B2 LiHg; DFT (PBE); density of states N(E) averaged over approximately EF ± 0.2 eV: 0.295 states/eV per atom; mean carrier speed at the Fermi energy: 12.07 10⁵ m/s
NiPt in P-6m2, no. 187; DFT (PBE); net magnetic moment μ: 0.54 μB per atom; vs measured: NiPt (disordered, Fm-3m): saturation moment per atom = 0.25 μB (disordered, vibrating sample magnetometer)
In2SeS in P-3m1; revPBE+D3(BJ); single-crystal elastic constant C33: 59.07 GPa; single-crystal elastic constant C44: 14.11 GPa; νH: 0.284
RuNi2 in Amm2, no. 38; DFT (PBE); density of states N(E) averaged over approximately EF ± 0.2 eV: 1.479 states/eV per atom
ordered Ga1.5Al0.5O3 in Cm, no. 8, -1.5% equibiaxial strain in (001); HSE06@PBE; computed Eg: 4.63 eV; vs measured: Ga1.5Al0.5O3 (alloy, monoclinic beta, C2/m): band gap = 5.15 eV (film, XPS energy loss onset)
Zr3VC2N2 in R3m, no. 160; PET-OMAD-S (machine-learned potential); formation enthalpy: -1.27 eV/atom
Nb3AlC2 in P63/mmc, no. 194; PET-OMat-S (machine-learned potential); formation enthalpy: -0.55 eV/atom
Sn4ZnTe5 in I4/mmm, no. 139; MACE-MPA-0 (machine-learned potential); isotropic shear modulus μ (Hill approximation): 18.78 GPa; Young's modulus (Voigt–Reuss–Hill average): 48.09 GPa; single-crystal elastic constant C11: 56.34 GPa; single-crystal elastic constant C12: 31.74 GPa; single-crystal elastic constant C13: 15.90 GPa; single-crystal elastic constant C33: 90.65 GPa
InAlO3 in Pm-3m, no. 221; DFT (PBE); lattice constant a: 3.712 Å; D_calc: 6.161 g/cc; average nearest-neighbor distance: 2.010 Å; distance from indium to the closest atom in its first coordination shell: 2.625 Å; first-shell In bond distance (max.): 2.625 Å
La2Se3 in R-3m; PBE+D3(BJ); lattice constant a: 4.420 Å; unit cell dimension c: 28.27 Å; D_calc: 5.359 g/cc; average nearest-neighbor distance: 2.934 Å; vs measured: La2Se3 (cubic, I-43d): density = 6.15 g/cm³ (theoretical density)
ordered ZnS0.875Te0.125 in P3m1, no. 156, +2.4% [11-20] uniaxial strain, lateral dimensions fixed; DFT (PBEsol); strain energy per atom: 3.830 meV per atom; applied uniaxial stress (σ > 0 for tension): 2.721 GPa
MoVS4 in P-6m2, no. 187, +2% equibiaxial strain in (0001); rev-vdW-DF2; net magnetic moment μ: 0.13 μB per atom